DFT results

When tetragonal Y7LaO8H8 (P4mm) is calculated with vdW-DF-cx, the hole mass (harmonic mean over directions) is 0.626 m_e.

When an isolated sheet of orthorhombic ordered W0.5Mo0.5Se2 (Pmmn) (2-layer slab) is calculated with LAK, the electron affinity is 3.81 eV.

We ran DFT-PBEsol on monoclinic Sn2Pb3S5 (0 1 0) (C2/m) (film thickness 11.7 Å) and found that its ionization energy is 4.27 eV.

We ran DFT-PBE on the (110) surface of PdNiAu2 (P4/mmm) (4.1 Å film) and found that its density of states within about 0.2 eV of the Fermi level is 1.308 states/eV per atom, its spin polarisation near the Fermi level is -69.29 % and its largest spin moment on one atom is 0.756 μB.

When a slab cut parallel to the (100) plane of InAg (~12 Å thick ({101} of the parent tetragonal lattice), outermost In replaced by Au) is calculated with DFT-PBE (remark: doubtful), the density of states within about 0.2 eV of the Fermi level is 0.339 states/eV per atom.

When the neutral Se vacancy (site 2 of 7) in trigonal ordered GaSe0.875S0.125 (P3m1) (vs. pure elements, 48 atoms/cell) is calculated with PBE+D3 (remark: doubtful: it includes the strain energy of another functional's geometry), the formation energy is 2.71 eV.

We ran DFT (LDA) on monoclinic Ta2YLaO8 (P2) and found that its density is 7.943 g/cm³, its mean distance to the nearest neighbour is 1.981 Å, its lattice constant a is 5.163 Å, its lattice constant b is 5.484 Å, its lattice constant c is 5.338 Å and its β of the conventional cell is 96.98 °.

When Zr3TaC4 (Pm-3m) is calculated with DFT (LDA) (remark: doubtful: it includes the strain energy of another functional's geometry), the energy of mixing from ZrC and TaC in the Fm-3m structure is -16.34 meV/atom.

We ran MACE-MPA-0 (machine-learned potential) on triclinic ordered Hf0.5Zr0.5VS4 (P1) and found that its volume is 18.1 Å³ per atom.

When rhombohedral Bi2Nb3Ti3 (10-10) (R32) (film thickness 8.7 Å) is calculated with DFT-r2SCAN (remark: doubtful: it includes the strain energy of another functional's geometry), the surface energy is 1.49 J/m².

We ran DFT (LDA) on a P-for-Se substitution in trigonal ReMoS3Se (P3m1) (biaxial ε∥ = -3% on (0001), doping level 1/4) and found that its density of states within about 0.4 eV of the Fermi level is 0.226 states/eV per atom.

When an isolated sheet of 3R graphite (carbon) (2-layer slab) is calculated with rev-vdW-DF2, the cleavage energy is 0.38 J/m².

When rhombohedral ordered Ta0.25Nb0.75Co2 (R3m) is calculated with PBE+rVV10L (remark: doubtful: it includes the strain energy of another functional's geometry), the formation energy is -0.17 eV per atom.

We ran DFT-PBE on trigonal MoWC (11-20) (P3m1) (film thickness 6.1 Å) and found that its density of states within about 0.2 eV of the Fermi level is 0.800 states/eV per atom.

When an isolated sheet of 2H-tantalum disulphide (3-layer slab) is calculated with LDA (VWN), the density of states within about 0.2 eV of the Fermi level is 0.744 states/eV per atom.

When the (100) surface of CuNiAl (I4mm) (4.4 Å film) is calculated with DFT-PBEsol, the theoretical band gap is 0.00 eV.

When rhombohedral ordered In0.4Al0.6P0.6As0.4 (11-20) (R3m) (film thickness 4.0 Å) is calculated with revPBE+D3(BJ) (remark: doubtful: it includes the strain energy of another functional's geometry), the surface energy is 0.90 J/m².

We ran DFT-PBE on tetragonal V4ScN5 (P4/mmm) and found that its lattice constant a is 7.095 Å, its lattice constant c is 3.070 Å, its density is 3.424 g/cm³, its mean distance to the nearest neighbour is 1.851 Å and its shortest distance between two atoms is 1.806 Å.

When an isolated sheet of monoclinic SnSSe (Cm) (layer number N = 1) is calculated with HSE06@PBE, the theoretical smallest direct gap is 1.610 eV.

We ran LAK on a neutral Li interstitial in α-MgCl2 (R-3m) (36-atom cell) and found that its theoretical widest gap near the Fermi level is 6.624 eV and its theoretical gap between filled and empty levels is 0.000 eV. When undoped MgCl2 (R-3m) is measured, the band gap is 7.5 eV (estimated from Cl K X-ray emission and absorption spectra).

When orthorhombic ordered Sn0.5Ge0.5O2 (0 1 0) (P2_12_12) (film thickness 5.1 Å) is calculated with PBE+D3(BJ), the electron affinity is 6.46 eV.

We ran DFT-PBEsol on Ta2NbRu3 (P4/mmm) and found that its elastic constant C33 is 348.9 GPa, its elastic constant C44 is 75.78 GPa, its Poisson's ratio (Hill average) is 0.353, its longitudinal speed of sound in a polycrystal is 5.141 km/s, its transverse speed of sound in a polycrystal is 2.449 km/s and its elastic Debye temperature is 328.4 K.

When α-elemental iron is calculated with DFT-r2SCAN, the magnetic moment is 2.63 μB per atom. As measured, it has a saturation moment per atom of 2.2 μB (bulk).

When rock-salt niobium(IV) carbide (0 0 1) (film thickness 17.7 Å) is calculated with DFT (LDA), the mean distance to the nearest neighbour is 2.176 Å, the distance between the film's outermost nuclei is 15.61 Å and the shortest distance between two atoms is 2.074 Å.

When a Fe-for-Pt substitution in monoclinic PtK2S2 (C2/m) (on 1 of 7 sublattice sites) is calculated with DFT (LDA), the substitution energy is 0.99 eV.

We ran DFT-PBEsol on the (11-20) surface of Hg2SeTe (R3m) (6.7 Å film) and found that its theoretical band gap is 0.71 eV.

We ran DFT-PBE on trigonal AlGaNAs (11-20) (P3m1) (film thickness 7.2 Å) and found that its ionization energy is 5.03 eV.

When a neutral C-on-Si antisite defect (next to 2 Ge and 2 Si) in orthorhombic Si2CGe (Pmm2) (vs. pure elements, 32 atoms/cell) is calculated with DFT (LDA) (remark: doubtful: it includes the strain energy of another functional's geometry), the formation energy is 0.84 eV.

We ran RPBE on cubic dimagnesium silicide (1 1 0) (film thickness 11.2 Å) and found that its ionization energy is 3.88 eV.

When trigonal ordered Cd0.5Hg0.5Te (11-20) (P3m1) (film thickness 6.9 Å) is calculated with SevenNet-l3i5 (machine-learned potential), the surface energy is 0.11 J/m².

We ran DFT-PBEsol on monoclinic MgSr2B2O6 (1 0 0) (C2/m) (film thickness 8.0 Å) and found that its ionization energy is 4.43 eV.

When a neutral In-on-Ga antisite defect (site 2 of 2) in monoclinic Al3Ga2InP6 (Cm) (vs. pure elements, 36 atoms/cell) is calculated with DFT-PBE (remark: doubtful: it includes the strain energy of another functional's geometry), the formation energy is 0.60 eV.